| formula | space group | system | theory | remark | result | lab value |
|---|---|---|---|---|---|---|
| Ru | - | under an applied pressure of 4.5 GPa | PET-OMAD-S (machine-learned potential) | - | bulk modulus B0 344 GPa | Ru (P63/mmc) at ambient pressure: bulk modulus = 320.8 GPa (300 K) |
| perovskite CsCdF3 | - | +1% (001) biaxial strain | PET-OMat-S (machine-learned potential) | - | volume per atom 19.2 Å³/atom | - |
| C1 Si3 | No. 156 | - | GGA-PBE | - | volume per atom 14.9 Å³/atom | - |
| TiAg2Al | P4mm | - | EAM (force field) | - | bulk modulus B0 87 GPa | - |
| C2 Hf1 Mo1 | No. 115 | - | PET-MAD-S 1.6 (machine-learned potential) | - | formation energy -0.09 eV atom⁻¹ | - |
| Ag | - | -0.75% (001) biaxial strain | PBEsol+SOC | - | mean Fermi speed 14.14 10⁵ m/s | - |
| ordered Sc0.5In0.5N | No. 129 | - | MACE-MPA-0 (machine-learned potential) | without LO-TO splitting | top zone-centre optical mode 589 cm^-1 | - |
| β-cristobalite SiO2 | No. 122 | +3% biaxial strain parallel to (001), zero out-of-plane strain | HSE06@PBE | - | computed bandgap energy 7.49 eV | unstrained SiO2 (amorphous, fused silica): band gap = 9.0 eV (298 K) |
| Au2 Ba1 | No. 191 | - | RPBE | - | volume per atom 30.5 Å³/atom | volume = 27.44 Å³/atom (diffraction) |
| cubic BAs | F-43m | - | GGA-PBEsol | - | average lattice thermal conductivity at room temperature 1206 W/m·K; mean κ_lat of the monoisotopic crystal at room temperature 1386 W/m·K | thermal conductivity = 1300 W/(m K) (zincblende, single crystal, 298 K, nearly defect-free) |
| AlSb | F-43m | - | GGA-PBE | - | volume per atom 30.1 Å³/atom | volume = 28.86 Å³/atom (diffraction) |
| Pd2 Si2 Y1 | No. 139 | - | PET-OMAD-S (machine-learned potential) | - | bulk modulus B0 134 GPa | - |
| zircon-type HfSiO4 | - | - | GGA-PBEsol | - | cell parameter a 6.561 Å; unit-cell edge length c 5.961 Å; ρ_calc 7.003 g/cc; mean distance to the closest neighbouring atom 1.710 Å; Hf–neighbour distance averaged over the 8 closest atoms 2.176 Å | a = 6.57, c = 5.96 Å (hafnon), density = 7 g/cm³ (tetragonal, 298 K) |
| Cd1 Pb2 Te3 | No. 164 | - | GGA-PBEsol | - | ρ_calc 8.073 g/cc; mean distance to the closest neighbouring atom 3.115 Å; cell parameter a 4.458 Å; unit-cell edge length c 10.87 Å; mean distance d_avg of the 6 nearest atoms from the Cd site 3.035 Å | - |
| B2 P1 Sb1 | No. 160 | +1.5% [0001] uniaxial strain | GGA-PBEsol | doubtful: the gap is so narrow that the bands may be inverted | electron effective mass m* 0.31 m₀ | - |
| zinc-blende GaAs | F-43m | - | GGA-PBEsol | - | volume per atom 22.7 Å³/atom | volume = 22.59 Å³/atom (diffraction) |
| rock-salt RbF | - | - | GGA-PBEsol | - | Poisson's ratio from the Hill-averaged bulk and shear moduli 0.287; vL (polycrystal) 3.531 km/s; polycrystalline shear wave velocity 1.930 km/s; Debye characteristic temperature from elastic data 228.5 K | Poisson's ratio = 0.303 (rock salt, single crystal, 300 K, Hill average from single-crystal constants, ultrasonic pulse), longitudinal speed of sound = 3.42 km/s (rock salt, polycrystal), transverse speed of sound = 1.828 km/s (rock salt, 295 K, Hill average of single-crystal constants, ultrasonic pulse), Debye temperature = 212 K (NaCl structure, 298 K, from elastic constants, from room-temperature elastic constants) |
| ZnSe | P63/mmc | - | r²SCAN | - | volume per atom 19.0 Å³/atom | ZnSe (F-43m): volume = 22.55 Å³/atom (diffraction) |
| MgCdHgS3 | P3m1 | - | GGA-PBEsol | - | formation energy -0.73 eV atom⁻¹ | - |
| rock-salt BaSe | - | - | PBE0 | - | computed lowest direct bandgap 3.805 eV | smallest direct gap = 3.66 eV (NaCl type, single crystal, 2 K, direct gap at X point) |
| Al1 Na1 Si1 | No. 129 | -2% (001) biaxial strain | GGA-PBEsol | doubtful | basal-plane resistivity due to electron-phonon scattering at room temperature 87.08 uOhm cm; c-axis electron-phonon resistivity at room temperature 1258 uOhm cm; electron-phonon coupling constant λ 0.377; 300 K electron mean free path 6.725 nm | unstrained Al1 Na1 Si1 (tetragonal anti-PbFCl type, P4/nmm): resistivity = 1660 μΩ cm (in the basal plane, 300 K, electrical transport), resistivity = 19700 μΩ cm (along c, 300 K, electrical transport) |
| Al2 Ta1 Zr1 | No. 123 | - | GGA-PBEsol | - | lowest zone-center optical phonon frequency (negative if imaginary) 103.1 cm^-1; basal-plane resistivity due to electron-phonon scattering at room temperature 16.43 uOhm cm; c-axis electron-phonon resistivity at room temperature 19.64 uOhm cm; electron-phonon coupling constant λ 0.473; 300 K electron mean free path 7.430 nm | - |
| bcc K | - | -2% [110] uniaxial strain | r²SCAN | - | D(E) averaged from about 0.2 eV below to about 0.2 eV above EF 0.710 states/eV per atom; mean Fermi speed 8.913 10⁵ m/s; direction-averaged Drude plasma frequency 4.239 eV; directionally averaged resistivity–mean free path product 22.93 10⁻¹⁶ Ω m²; elastic strain energy -1.562 meV per atom; stress along the uniaxial loading direction (positive for tension) 0.068 GPa | unstrained K (Im-3m): plasma energy = 3.94 eV (from optical plasma edge, core polarisation neglected) |
| C1 Hf1 N2 Zr2 | No. 139 | - | GGA-PBEsol | - | volume per atom 12.0 Å³/atom | - |